Calculated properties

[PBE+D3(BJ)] PtZrS4 (P2/m): calculated smallest direct gap = 0.806 eV
[r2SCAN+rVV10] K2SnBr6 (P21/c): electron effective mass = 0.64 electron masses
[r2SCAN+D3(BJ)] MoTiS4 (Cm): lattice constant a = 12.09 Å, lattice constant b = 3.222 Å, lattice constant c = 5.684 Å, density = 4.138 g/cm³, mean distance to the nearest neighbour = 2.400 Å, β of the conventional cell = 99.52 °
[PET-OMAD-S (machine-learned potential)] beta-trigermanium tetranitride, +3% biaxial strain in the (0001) plane, other dimensions held: energy relative to the unstrained cell = 29.01 meV/atom, mean in-plane stress, positive in tension = 11.76 GPa
[r2SCAN+rVV10] tantalum disulphide (TaS2) (R-3m): volume = 20 Å³ per atom; vs experiment: TaS2 (Fmm2): volume = 35.06 Å³/atom (diffraction)
[r2SCAN] LuSc4N5 (I4/m): volume = 12 Å³ per atom
[PBEsol] Ti2SrSnO6 (Fm-3m): density = 5.576 g/cm³, mean distance to the nearest neighbour = 2.111 Å, lattice constant a = 7.798 Å, mean distance from the Sn site to its 12 nearest neighbours = 2.757 Å
[rSCAN] NbTiN2 (Pmm2): density of states within about 0.2 eV of the Fermi level = 0.589 states/eV per atom, mean Fermi velocity = 2.867 10⁵ m/s
[PBE0] ordered CuIn0.5Ga0.5O2 (P-3m1), -2.4% biaxial strain in the (0001) plane: calculated band gap = 2.5 eV
[PET-MAD-S 1.6 (machine-learned potential)] HfGeSi (Fdd2): volume = 17 Å³ per atom
[MACE-MPA-0 (machine-learned potential)] YAl3O6 (C2/m), +0.75% biaxial strain in the (001) plane: energy relative to the unstrained cell = 1.335 meV/atom, mean in-plane stress, positive in tension = 2.431 GPa
[PBEsol+D3(BJ)] indium trifluoride (InF3) (R-3c): electron effective mass = 0.49 electron masses
[PBE] ordered MgS0.5Se0.5 (P4/mmm), +1.5% uniaxial strain along [110]: volume = 20 Å³ per atom
[r2SCAN] Pt4NaSb2 (R-3m), on the lattice of NaCu4Sb2: mean distance to the nearest neighbour = 2.643 Å, mean distance from the Pt site to its first shell of neighbours = 2.855 Å
[PBEsol] LaZnKH6 (P3m1): calculated smallest direct gap = 1.498 eV
[PBE] ordered Mg0.5Cd0.5SnO3 (R3): electron effective mass = 0.22 electron masses
[rSCAN] Fe5Pd2PtNi2 (P4mm), on the lattice of Fe5Co2PtNi2: density of states within about 0.2 eV of the Fermi level = 0.873 states/eV per atom, spin polarisation near the Fermi level = -73.07 %, largest spin moment on one atom = 3.175 μB
[PBE+D3(BJ)] WS2 (P63/mmc), +3.6% biaxial strain in the (0001) plane, other dimensions held (remark: without LO-TO splitting): highest zone-center phonon = 418 cm⁻¹; vs experiment: WS2 (P63/mmc): highest zone-centre phonon = 438 cm⁻¹ (at 300 K, by infrared reflectance, on a pressed pellet)
[SevenNet-0 (machine-learned potential)] Zr3Tl (Pm-3n): volume = 23 Å³ per atom
[PET-OMat-S (machine-learned potential)] MoLa2O6 (P-31m): shear modulus (Hill average) = 41.49 GPa, Young's modulus (Hill average) = 113.4 GPa, elastic constant C11 = 218.2 GPa, elastic constant C12 = 147.9 GPa, elastic constant C13 = 99.65 GPa, elastic constant C33 = 172.7 GPa
[PBEsol] Re3B (Cmcm), -1.5% uniaxial strain along [100]: density of states within about 0.2 eV of the Fermi level = 0.526 states/eV per atom, energy relative to the unstrained cell = 3.863 meV/atom, uniaxial stress, positive in tension = -6.976 GPa
[r2SCAN+rVV10] α-tin(II) oxide (P4/nmm), +1.5% biaxial strain in the (001) plane: calculated smallest direct gap = 2.239 eV; vs experiment: unstrained SnO (P4/nmm): smallest direct gap = 2.5 eV
[PBEsol] Co2NiSi6 (Cmmm): density of states within about 0.4 eV of the Fermi level = 0.267 states/eV per atom
[PET-OMAD-S (machine-learned potential)] B2 AlSc (Pm-3m), on the lattice of ScPt: bulk modulus = 101 GPa